{"formula": "W2MoCrN4", "sg": "P-62m", "xc": "PBEsol+DMFT", "computed VBM–CBM gap [eV]": 0.00}
{"formula": "Cd5S2Se3", "sg": "#44", "case": "(100) surface plane, slab thickness = 8.5 Å", "xc": "DFT-LDA", "computed VBM–CBM gap [eV]": 1.37}
{"formula": "GaAl2Li3O6", "sg": "#12", "xc": "GW (G₀W₀@PBE)", "computed VBM–CBM gap [eV]": 7.71}
{"formula": "PbBa4Te5", "sg": "#139", "xc": "HSE12s", "computed VBM–CBM gap [eV]": 1.88}
{"formula": "Sr2P2O7 (distrontium diphosphate)", "sg": "#12", "xc": "AM05", "computed VBM–CBM gap [eV]": 5.04}
{"formula": "NbPdSi", "sg": "P-62m", "case": "(10-10) surface, 14.8 Å film", "xc": "HSE12s", "computed VBM–CBM gap [eV]": 0.00}
{"formula": "MoTa", "case": "film, in (001) orientation,, film thickness ~11 Å, {110}-oriented with respect to the parent cubic axes, W in place of the outermost Ta", "xc": "HSE06 hybrid DFT", "computed VBM–CBM gap [eV]": 0.00}
{"formula": "NiMoP", "sg": "#62", "case": "(110) surface plane, slab thickness = 9.2 Å", "xc": "HSEsol", "computed VBM–CBM gap [eV]": 0.00, "measured": "bulk NiMoP (Fe2P type, P-62m): band gap = 0 eV (a metal, no gap)"}
{"formula": "YbIr", "sg": "Pm-3m", "xc": "HSEsol", "computed VBM–CBM gap [eV]": 0.00}
{"formula": "Cu2Pd2Ba3", "sg": "#12", "case": "(010) surface plane, slab thickness = 10.9 Å", "xc": "HSE06 hybrid DFT", "computed VBM–CBM gap [eV]": 0.00}
{"formula": "TiAs", "sg": "P213", "case": "(001) surface, 10.0 Å film", "xc": "GGA-PBEsol", "computed VBM–CBM gap [eV]": 0.00, "measured": "bulk TiAs (P63/mmc): band gap = 0 eV (metallic, no gap)"}
{"formula": "BiIn3Te6", "sg": "P21/m", "case": "sheet, 2 layers", "xc": "HSE06+D3(BJ)", "computed VBM–CBM gap [eV]": 0.36}